Simulation summary

Q: What does AM05 give for In3Al3P2As4 [P3m1]?
A: The calculated minimum direct energy gap is 0.611 eV.

Q: What does r2SCAN meta-GGA give for rhombohedral N2TiV [R-3m]?
A: The lattice parameter along the a axis is 2.957 angstrom, the length of lattice vector c is 28.78 angstrom, the volumetric mass density is 5.796 g/cm³, the nearest-neighbor distance averaged over all atoms is 2.075 angstrom, the minimum distance from N to its nearest neighbors is 2.058 angstrom and the largest N–ligand distance in the first coordination shell is 2.122 angstrom.

Task: estimate the GGA-PBEsol result for VWO5 [C2/c].
Answer: average DOS within approximately ±0.4 eV of the Fermi level 0.381 states/eV per atom

Task: estimate the r2SCAN meta-GGA result for tetragonal CaPbTe2 [P4/mmm].
Answer: calculated band gap Eg 1.34 eV

Task: estimate the HSE12s result for rhombohedral Ca4GeNi4Si3 [R3] (on the lattice of Ca4Pt4Si3Ge).
Answer: average DOS within approximately ±0.4 eV of the Fermi level 0.300 states/eV per atom

Q: What does PET-MAD-S 1.6 (machine-learned potential) give for triclinic MgPb3S2SeTe [P1] (at 1 GPa)?
A: The volume is 26.8 Å³/atom.

Task: estimate the GW (G₀W₀@HSE06) result for monoclinic KOTl [C2/m].
Answer: calculated band gap Eg 2.40 eV

Q: What does GGA-PBEsol give for CaGa2Te4 [P-42m]?
A: The median photon energy of the optical transitions is 3.925 eV.

Q: What does HSE06 hybrid DFT give for MnZnF4 [C2/c]?
A: The largest atomic spin magnetic moment is 4.436 μ_B and the energy difference ΔE with respect to the P-1 phase is 53.22 meV atom⁻¹.

Q: What does MACE-MPA-0 (machine-learned potential) give for tetragonal CrZn [P4/nmm]?
A: The ΔEf is 0.12 eV/atom.

Task: estimate the GW (G₀W₀@r²SCAN) result for orthorhombic MgPbSe3Sn [Imm2].
Answer: calculated band gap Eg 0.77 eV

Q: What does GGA-PBEsol give for Na2SrSe2 [P-3m1] (+1% biaxial strain in the (11-20) plane)?
A: The calculated minimum direct energy gap is 2.273 eV.

Q: What does GGA-PBEsol give for monoclinic As4W [C2/c]?
A: The average DOS within approximately ±0.2 eV of the Fermi level is 0.264 states/eV per atom, the polycrystalline shear modulus in the Voigt-Reuss-Hill approximation is 60.30 GPa, the VRH-averaged elastic modulus E is 152.4 GPa, the VRH Poisson's ratio is 0.264, the longitudinal sound velocity vl (polycrystalline) is 4.773 km s⁻¹ and the polycrystalline transverse sound velocity is 2.704 km s⁻¹.

Task: estimate the PBEsol+D3 result for orthorhombic Cu2GeS4Zn [Ama2] (remark: doubtful: it includes the strain energy of another functional's geometry).
Answer: E − E(I-4 ordering) 9.734 meV atom⁻¹

Task: estimate the HSE12s result for monoclinic Co3Pd2Ru2 [C2/m] (on the lattice of Fe2Co3Pd2).
Answer: magnetic moment per atom 1.36 μB per atom

Q: What does GGA-PBEsol give for monoclinic CGe3Si2 [Cm] (+1% biaxial strain in the (001) plane)?
A: The volume is 17.8 Å³/atom.

Q: What does r2SCAN meta-GGA give for Ag5Ni3 [P2/m]?
A: The volume is 14.6 Å³/atom.

Q: What does DFT-LDA give for Ba2TlPCl2 [P-6m2] (+3% biaxial strain in the (0001) plane) (remark: doubtful)?
A: The direction-averaged hole mass mh (harmonic mean) is 0.916 m0.

Q: What does r2SCAN meta-GGA give for trigonal Ba3FeO9Sn2 [P-3m1]?
A: The lattice parameter along the a axis is 5.760 angstrom, the length of lattice vector c is 7.068 angstrom, the volumetric mass density is 6.943 g/cm³, the nearest-neighbor distance averaged over all atoms is 2.177 angstrom, the minimum distance from Fe to its nearest neighbors is 1.974 angstrom and the largest Fe–ligand distance in the first coordination shell is 1.974 angstrom.

Task: estimate the DSH result for cubic H6Rb3Rh [Fm-3m] (at 1.5 GPa).
Answer: calculated band gap Eg 6.21 eV

Q: What does MACE-MPA-0 (machine-learned potential) give for In4B2N3As3 [P3m1] (remark: doubtful: it relaxed to a cell whose proportions differ from the given one's by over 8%; without LO-TO splitting)?
A: The highest Γ-point phonon frequency is 691 cm-1.

Task: estimate the HSE06 hybrid DFT result for orthorhombic Ag4CaMgS8Si2 [Amm2].
Answer: calculated minimum direct energy gap 2.691 eV

Task: estimate the PET-MAD-S 1.6 (machine-learned potential) result for Mg4Hf4Cu3AgAu4 [P-43m].
Answer: volume 17.5 Å³/atom

Task: estimate the HSE12s result for monoclinic AgGaO8Se2 [C2/m] (+3.6% uniaxial strain along [001]).
Answer: calculated minimum direct energy gap 3.901 eV

Task: estimate the PET-MAD-S 1.6+D3(BJ) (machine-learned potential) result for triclinic C9H11NO3 [P1] (at 1 GPa).
Answer: volume 8.4 Å³/atom
Measurements on C9H11NO3 (P1) at ambient pressure find a volume of 9.32 Å³/atom (173 K, diffraction).

Task: estimate the r2SCAN meta-GGA result for orthorhombic Co2NiPt [Pmma] (at 2 GPa).
Answer: average DOS within approximately ±0.2 eV of the Fermi level 0.790 states/eV per atom, spin polarization near the Fermi level -61.80 % and largest atomic spin magnetic moment 1.964 μ_B

Task: estimate the GGA-PBEsol result for tetragonal Li2MgSiTe4 [I-4] (on the lattice of Li2MgGeTe4).
Answer: C33 33.58 GPa, C44 13.93 GPa, VRH Poisson's ratio 0.330, longitudinal sound velocity vl (polycrystalline) 3.127 km s⁻¹, polycrystalline transverse sound velocity 1.575 km s⁻¹ and θD from elastic constants 167.9 K

Task: estimate the GGA-PBEsol result for Ba2HfSnS6 [Pmn21].
Answer: me* 0.31 m0

Task: estimate the GGA-PBEsol result for rhombohedral Au2CuSn4 [R-3m].
Answer: calculated band gap Eg 0.00 eV

Q: What does vdW-DF2 give for trigonal Cr2S3Se [P3m1]?
A: The ΔEf is -0.61 eV/atom.

Q: What does SevenNet-0 (machine-learned potential) give for Li3CuF6 [R3]?
A: The volume is 10.1 Å³/atom.

Q: What does r2SCAN meta-GGA give for moganite (O2Si) (+1.6% biaxial strain in the (010) plane, other dimensions held)?
A: The me* is 0.50 m0.
Experiment gives O2Si (amorphous) an electron mass of 0.5 m_e (film, tunnelling effective mass, thermally grown thin oxide, Fowler-Nordheim tunnelling).